First-principles data

r2SCAN predicts that AgSe (space group P6₃mc) has a volume of 26 A^3/atom.
r2SCAN+rVV10 predicts that tetragonal CdP₂ has a volume of 23 A^3/atom. Experiment gives it a volume of 23.04 Å³/atom (diffraction).
r2SCAN+rVV10 predicts that Cs6AgI5 (space group P-3m1) has a volume of 46 A^3/atom.
PBEsol predicts that LuYSeS (space group R3m) has a volume of 21 A^3/atom.
r2SCAN+rVV10 gives ZrGeTe (space group P4/nmm) a volume of 23 A^3/atom. In the lab, it shows a volume of 21.42 Å³/atom (diffraction).
r2SCAN gives GaNb₃O₆ (space group P6₃22) a volume of 11 A^3/atom.
r2SCAN predicts that chalcopyrite ZnSnAs₂ has a volume of 25 A^3/atom. In experiments on it, the volume is 25.04 Å³/atom (diffraction).
r2SCAN+rVV10 predicts that LiY2FeO6 (space group P21/c) has a volume of 10 A^3/atom.
r2SCAN+rVV10 gives RbYHf₂O₆ (space group P4/mmm) a volume of 17 A^3/atom.
r2SCAN+rVV10 predicts that MgB₇ (space group Imma) has a volume of 8 A^3/atom. As measured, it has a volume of 7.95 Å³/atom (293 K, diffraction).
r2SCAN predicts that Hg₂SiO₄ (space group Fddd) has a volume of 14 A^3/atom.
HSE06 predicts that ScGa₁₅O₂₄ (space group R3) has a volume of 10 A^3/atom.
PBE0 gives Cs₅Sr₂Ta₂O₈F₃ (space group R3̄m) a volume of 25 A^3/atom.
r2SCAN gives Ni4Ga4Sn (space group P4/nmm) a volume of 14 A^3/atom.
r2SCAN gives Pb₄Ir₄O₁₃ (space group F4̄3m) a volume of 13 A^3/atom.
r2SCAN gives CsNb₁₂C₆O₆ (space group P3̄1m) a volume of 15 A^3/atom.
HSE06 gives KAlSe2 (space group I4/mcm) a volume of 27 A^3/atom.
r2SCANh predicts that Cu₁₄Hg₃Si₇Se₂₄ (space group P1) has a volume of 22 A^3/atom.
r2SCAN gives Hf₂TiMoC₄ (space group P2/m) a volume of 11 A^3/atom.
r2SCAN predicts that Sc₃Zr₃Ni₂ (space group Amm2) has a volume of 20 A^3/atom.
vdW-DF-cx gives CsNdTe₂ (space group Fd3̄m) a volume of 40 A^3/atom. In experiments on CsNdTe2 (R-3m), the volume is 40.78 Å³/atom (diffraction).
r2SCAN+rVV10 predicts that Ba₃(P₂S₆)S (space group P6₃) has a volume of 30 A^3/atom.
r2SCAN predicts that Cs₃Mo₂N₅ (space group I4₁) has a volume of 23 A^3/atom.
r2SCAN gives Mg4NiO5 (space group Fdd2) a volume of 9 A^3/atom.
r2SCAN+rVV10 predicts that LiH₄F₅ (space group I4/m) has a volume of 8 A^3/atom.
r2SCAN+rVV10 gives CsZr₂Ti₄GaSi₉Te₂ (space group P4̄m2) a volume of 18 A^3/atom.
r2SCAN+rVV10 predicts that Tb6PtBr10 (space group P-1) has a volume of 31 A^3/atom.
HSEsol predicts that K5AgPb3I12 (space group P1) has a volume of 46 A^3/atom.
r2SCAN predicts that β-Ge₃N₄ (space group P6₃/m) has a volume of 12 A^3/atom.
r2SCAN gives Fe₃Al₂O₂N (space group I4̄m2) a volume of 11 A^3/atom.
r2SCAN predicts that Ba4IrO6 (space group R-3c) has a volume of 17 A^3/atom.
r2SCAN+rVV10 gives RbY₅Te₁₄ (space group P2₁/m) a volume of 32 A^3/atom.